Calculated properties

Within r2SCAN+rVV10 with HSE06 band edges, a rhombohedral GeSb₂Te₄(0001)/hexagonal MoTe₂(0001) heterostructure (remark: this method missed its lab check) is found to have a conduction band offset ΔE_c (positive if lower in MoTe₂) of -0.33 eV.

Within r2SCAN + SOC, VCrAl in P3m1 is found to have a magnetocrystalline anisotropy constant of -0.11 MJ/m³ and an anisotropy energy E_ani of -0.014 meV per magnetic atom.

Co₇Pt₃ in C2/m was studied in r2SCAN + SOC, where its magnetocrystalline anisotropy constant equals 0.96 MJ/m³, its anisotropy energy E_ani equals 0.11 meV per magnetic atom, its magnetic anisotropy field H_K equals 1.7 T, its dimensionless magnetic hardness (κ) equals 0.78 and its upper limit of the energy product equals 395 kJ/m³.

CeIrH₃ in Cmcm was studied in r²SCAN, where its principal component of the electric field gradient at the iridium site equals 19.8 ×10²¹ V/m², its EFG asymmetry parameter η at the Ir site equals 0.08, its modulus of the iridium nuclear quadrupole coupling e²Qq/h equals 391 MHz and its highest ν_NQR(Ir) equals 196 MHz.

Experimentally, CuFeO2 (R-3m) has a saturation moment per atom of 1.25 μB (delafossite, rhombohedral, powder, in a saturating field, 8 K, pulsed-field magnetization). delafossite CuFeO2 in R-3m was studied in HSE06+D3 (remark: in its own antiferromagnetic order), where its magnetic moment equals 0.00 Bohr magnetons per atom.

Ga₂O(PO₄) in P-1 was studied in r²SCAN, where its dE_g/dP equals 44.8 meV/GPa, its computed change in band gap per unit volumetric strain equals -4.00 eV, its computed direct-gap volume deformation potential a_V equals -4.27 eV and its bulk modulus equals 89.4 GPa.

The Mg_Al-V_Al associate in rhombohedral LaAlO₃ in R-3c was studied in HSE (remark: the host may rearrange around Mg_Al–v_Al(0); a level of Mg_Al–v_Al may be missing), where its metastable (+1/0) charge transition level above the VBM equals 0.06 eV, its metastable donor ionization energy (+1/0) equals 5.40 eV, its metastable acceptor ionization energy (0/-1) equals 1.41 eV and its metastable (0/-1) charge transition level below the CBM equals 4.06 eV.

MoSe₂/GeBi₂Te₄ bilayer was studied in r2SCAN+rVV10, where its interfacial dipole equals 0.026 eV.

Within r2SCAN+rVV10, HgSbI₃ in R-3 is found to have a principal component of the electric field gradient at the mercury site of -2.59 ×10²¹ V/m², an EFG asymmetry parameter η at the Hg site of 0.00, a modulus of the mercury nuclear quadrupole coupling e²Qq/h of 24.3 MHz and a highest ν_NQR(Hg) of 12.1 MHz.

The point defect Oᵢ in Li₂ScIO₆ in R3 (equilibrated with the crystal's decomposition phases) was studied in r2SCAN with HSE06 band edges, where its formation energy at the VBM for charge state +2 equals -0.47 eV and its formation energy at the VBM for charge state +1 equals 0.88 eV.

Sm₂ReC₂ in Pnma was studied in r²SCAN, where its energy above the hull (EAH) equals 0.0 meV per atom and its ΔH_f (incl. SOC) equals -0.453 eV per atom.

The 193Ir Mössbauer spectrum of K4Rh3IrS8 in R-3m was studied in r²SCAN, where its electric quadrupole splitting at the iridium nucleus equals 1.35 mm/s, its principal component of the electric field gradient at the iridium site equals 8.75 ×10²¹ V/m² and its EFG asymmetry parameter η at the Ir site equals 0.00.

Within r2SCAN+U, ErCrO₄ in I4₁22 is found to have an rms vibrational amplitude of erbium along a single axis at T = 298 K of 0.067 Å, an rms vibrational amplitude of chromium along a single axis at T = 298 K of 0.065 Å and an rms vibrational amplitude of oxygen along a single axis at T = 298 K of 0.093 Å.

The point defect Mn_Sc in AgScS₂ in P-3m1 was studied in r2SCAN with HSE06 band edges, where its acceptor ionization energy (0/-1) equals 0.74 eV and its (0/-1) charge transition level below the CBM equals 1.19 eV.

Within r2SCAN+rVV10, Ba₃Ca₂Sb₃ in P6₃/mcm is found to have an enthalpy of formation of -1.18 eV per atom.

The point defect Nb_Zr in Zr₃TiO₈ in I-42m (Wyckoff 4d, x = 0, y = 0.5, z = 0.25, most favourable chemical potentials for this defect) was studied in r2SCAN with HSE06 band edges (remark: further charges may be stable), where its formation energy at the VBM for charge state +1 equals -3.49 eV and its formation energy at the VBM for charge state 0 equals 0.61 eV.

Rb₂GeBr₄ in I4/mmm was studied in r2SCAN+rVV10 shifted to the HSE06 gap, where its direct absorption edge (α = 10 μm⁻¹) equals 1.95 eV.

Holes in Lu2WO6 in P2/c was studied in r2SCAN + SOC (remark: The holes are so heavy that they may hop rather than move in bands, which the calculation assumes), where its peak relaxation-time-normalized power factor at room temperature equals 7.0 ×10¹⁰ W/(m K² s), its peak relaxation-time-normalized power factor at 600 K equals 7.7 ×10¹⁰ W/(m K² s) and its peak relaxation-time-normalized power factor at 900 K equals 7.4 ×10¹⁰ W/(m K² s).

Electrons as charge carriers in 6H-SiC in P6₃mc was studied in HSE06 + SOC, where its Seebeck coefficient α for a doping density of 1e+21/cm³ at 900 K equals -106 μV/K.

Within HSE, the point defect Agᵢ in amorphous aluminum-nitrogen-oxygen (42.9 at.% Al, 14.3 at.% N and 42.9 at.% O) (averaged over sites) (remark: this method missed its lab check in oxides; a learned potential made the glass; only 2 of 6 sites gave a value) is found to have a vertical defect level above E_v, charge state +1 to 0 of 4.61 eV and a vertical charge transition level below the CBM, charge +1 to 0 of 0.14 eV.

Ca₂Ag₅Au₄ in Fmmm was studied in r²SCAN, where its principal component of the electric field gradient at the gold site equals -19.6 ×10²¹ V/m² and its EFG asymmetry parameter η at the Au site equals 0.16.

W on Sb's site in BaNbSbO6 in P-31c (in the growth that favours it most) was studied in r2SCAN with HSE06 band edges (remark: further charges may be stable), where its E_form (E_F at midgap) equals -0.77 eV.

Within HSE06 + SOC, positive charge carriers (holes) in Na₂PdC₂ in P-3m1 is found to have a Seebeck coefficient α for a doping density of 1e+18/cm³ at room temperature of 647 μV/K, a Seebeck coefficient α for a doping density of 1e+19/cm³ at room temperature of 450 μV/K, a Seebeck coefficient α for a doping density of 1e+20/cm³ at room temperature of 263 μV/K and a Seebeck coefficient α for a doping density of 1e+21/cm³ at room temperature of 133 μV/K.

PtAuSbO6 in C2/c was studied in r²SCAN, where its Pt 5d PDOS per atom integrated over occupied states equals 7.5, its occupied Pt 5d band centre relative to the VBM equals -3.96 eV, its Au 5d PDOS per atom integrated over occupied states equals 8.9, its occupied Au 5d band centre relative to the VBM equals -3.88 eV, its Sb 5s PDOS per atom integrated over occupied states equals 0.8 and its occupied Sb 5s band centre relative to the VBM equals -8.51 eV.